| Crystal | Symmetry | Functional | Remark | Formation energy [eV per atom] | experimental value |
|---|---|---|---|---|---|
| Ge5S2Se2Te | R3m | LAK | doubtful: it includes the strain energy of another functional's geometry | -0.06 | - |
| TiPdP | P-62m | PET-OMat-S (machine-learned potential) | - | -0.92 | - |
| Pd$_3$Au | I4/mmm, #139 | optB88-vdW | - | -0.05 | - |
| AlB2-type TiB2 | P6/mmm | DFT-HSE06 | doubtful: it includes the strain energy of another functional's geometry | -1.16 | formation enthalpy -314.9 kJ/mol (298 K, phase equilibria) |
| NiCu3Al2 | Cmmm | optB88-vdW | - | -0.26 | - |
| HfNbTa2Ge2 | Cmcm | DFT-r2SCAN | - | -0.51 | - |
| Hg$_5$S$_2$Se$_2$Te | Imm2, #44 | DFT-r2SCAN | - | -0.22 | - |
| ScAsSe$_3$ | P2$_1$/m, #11 | N12 | doubtful: it includes the strain energy of another functional's geometry | -0.79 | - |
| Sc$_6$Co$_3$NiZn$_2$ | I4mm, #107 | PET-OMat-S (machine-learned potential) | - | -0.39 | - |
| In3AlAs2Sb2 | Pmm2 | DFT-r2SCAN | - | -0.31 | - |
| CdPb3S2Se2 | Pmm2 | DFT-r2SCAN | - | -0.66 | - |
| LiAuH$_2$ | R$\bar{3}$m, #166 | DFT-r2SCAN | - | -0.28 | - |
| Al$_2$HfO$_5$ | Cmcm, #63 | DFT (LDA) | doubtful: it includes the strain energy of another functional's geometry | -3.48 | - |
| Si2GeSn | Cm | DFT-PBEsol | - | 0.22 | - |
| NbVAl$_6$ | P4/mmm, #123 | DFT-HSE06 | - | -0.44 | - |
| Cu$_3$Co | R$\bar{3}$m, #166 | DFT-PBEsol | - | 0.16 | - |